Simulation summary

Measurements on unstrained SiC (R3m) find a volume of 10.33 Å³/atom (diffraction). According to GGA-PBEsol, 18H-SiC [P3m1] ((11-20)-plane biaxial strain: +2%) has a mean atomic volume of 11 A^3/atom.
At the GGA-PBEsol level, RbPF6 [R-3] (remark: without LO-TO splitting) shows a highest Γ-point phonon frequency of 792 cm⁻¹.
According to RPBE, La2CoHfO6 [P4/mmm] (remark: doubtful) has a magnetic moment of 0.0 μB per atom.
At the PBE+D3(BJ) level, B2NP [Cmm2] shows a mean atomic volume of 13 A^3/atom.
At the GGA-PBE level, MoNb5N6 [P-6m2] shows a crystal density of 8.400 g/cm^3, a ⟨d_NN⟩ of 2.199 Å, a unit cell dimension a of 2.973 Å, a c lattice constant of 16.65 Å and an avg. NN distance at the Mo site (6 neighbors) of 2.178 Å.
At the GGA-PBEsol level, MnS2 [Pa-3] shows a magnetic moment of 0.3 μB per atom.
At the HSE06@PBE level, orthorhombic perovskite SrZrO3 [Pnma] shows a calculated bandgap of 5.7 eV.
At the GGA-PBEsol level, ZnGaAlO4 [Imma] ((100)-plane biaxial strain: +3%) shows a calculated bandgap of 2.7 eV.
According to GGA-PBE, Co5B2Si2 [P63/mmc] has a formation energy of -0.1 eV per atom.
At the GGA-PBE level, PdNi [P4/nmm] shows a direction-averaged ρλ of 7.263 10⁻¹⁶ Ω m², an in-plane ρ_0 × λ (⊥ c) of 6.416 10⁻¹⁶ Ω m² and a c-axis resistivity–mean free path product of 9.867 10⁻¹⁶ Ω m².
At the r2SCAN meta-GGA level, Ba2TaIrO6 [P4/mmm] ((001)-plane biaxial strain: +1.5%) shows a strain component in the direction normal to (001) of -0.623 %.
According to DFT-LDA, CoPtNiAl3 [Amm2] has a mean density of states in a window of roughly ±0.2 eV centred on E_F of 0.649 states/eV per atom, a spin polarization near the Fermi level of -4.40 % and a largest single-site spin moment (m_max) of 0.113 μ_B.
At the r2SCAN meta-GGA level, O3-NaCoO2 shows a formation energy of -1.6 eV per atom.
At the WC level, Mn3Cu3CdAl5 [P4mm] shows a magnetic moment of 0.5 μB per atom.
According to PET-MAD-S 1.6+D3(BJ) (machine-learned potential), AgCuBr2 [P-4m2] has a mean atomic volume of 24 A^3/atom.
In the lab, CaGeO3 (Pnma) shows a density of 5.17 g/cm³ (perovskite) and a = 5.27 Å (single crystal, 295 K, single-crystal XRD, on the paper's own axes). At the DFT-LDA level, CaGeO3 perovskite [Pnma] shows a crystal density of 5.274 g/cm^3, a ⟨d_NN⟩ of 1.970 Å, a unit cell dimension a of 5.257 Å, a cell length b of 7.387 Å, a c lattice constant of 5.213 Å and an avg. NN distance at the Ge site (6 neighbors) of 1.892 Å.
At the GGA-PBEsol level, β-Sn [I4_1/amd] shows a lowest zone-center optical phonon frequency (negative if imaginary) of 42.14 cm⁻¹.
According to r2SCAN meta-GGA, TiTaNbN3 [C2] has a mean density of states in a window of roughly ±0.4 eV centred on E_F of 0.397 states/eV per atom.
In the lab, unstrained GaP (cubic, F-43m) shows a band gap of 2.26 eV (300 K). At the GLLB-SC level, zinc-blende GaP [F-43m] (+1% biaxial strain in the (110) plane) shows a calculated bandgap of 2.4 eV.
At the RPBE level, Ta3VC4 [Cmmm] (remark: doubtful: it includes the strain energy of another functional's geometry) shows an energy difference ΔE with respect to the P21/m ordered configuration of -0.982 meV atom⁻¹.
At the rev-vdW-DF2 level, GaB5N5P [P3m1] shows a mean atomic volume of 9 A^3/atom.
According to rev-vdW-DF2, FeC2N2Te2 [C2/m] has a hole conductivity effective mass (directional harmonic mean) of 2.059 mₑ.
At the PBE+U level, EuCu5Ni4Sn4 [I4/mcm] shows a magnetic moment of 0.5 μB per atom.
At the SevenNet-0 (machine-learned potential) level, CdInAlO4 [R3m] (on the lattice of MgInAlO4) shows a lowest zone-center optical phonon frequency (negative if imaginary) of 52.60 cm⁻¹.
According to GGA-PBE, Ti3Nb2C2N3 [R3m] ((0001)-plane biaxial strain: +1.5%) has a mean atomic volume of 10 A^3/atom.
According to SevenNet-l3i5 (machine-learned potential), Al3NSb2 [I-4m2] (remark: doubtful: it relaxed to a cell whose proportions differ from the given one's by over 8%) has an elastic stiffness c44 of 22.69 GPa, a Voigt-Reuss-Hill Poisson ratio ν_VRH of 0.391, a polycrystalline longitudinal sound velocity of 4.403 km/s, a transverse elastic wave velocity in the polycrystal of 1.866 km/s and a θ_D^el of 226.3 K.
According to GGA-PBEsol, inverse perovskite Ba3PbO has a Hill-averaged shear modulus G_H of 27.17 GPa, a Hill-averaged Young's modulus of 66.30 GPa, an elastic stiffness c11 of 74.78 GPa, an elastic stiffness c12 of 21.78 GPa, an elastic stiffness c44 of 27.63 GPa and a Voigt-Reuss-Hill Poisson ratio ν_VRH of 0.220.
According to r2SCAN0, Rb6AuCuO2 [P-6m2] (using the Cs6AuCuO2 cell parameters) has a calculated bandgap of 2.8 eV.
According to PET-OMat-S (machine-learned potential), WV7N8 [P-3m1] has a mean atomic volume of 9 A^3/atom.
According to PET-OMat-S (machine-learned potential), H2CoSeO5 [C2/c] ((001)-plane biaxial strain: -3%) has an E_strain of 7.737 meV atom⁻¹ and a mean in-plane stress σ_∥ (positive = tensile) of -3.840 GPa.
Measurements on In0.75Ga0.25P (P63mc) find a band gap of 1.6 eV (nanostructure, 10 K, photoluminescence assigned to band-to-band emission). At the HSE06 hybrid DFT level, ordered In0.75Ga0.25P [Cm] shows a calculated minimum direct band gap of 1.540 eV.
According to GGA-PBE, ordered Mg0.5Zn0.5O [P-4m2] ((001)-plane biaxial strain: -0.75%) has an E_strain of 0.486 meV atom⁻¹ and a mean in-plane stress σ_∥ (positive = tensile) of -0.782 GPa.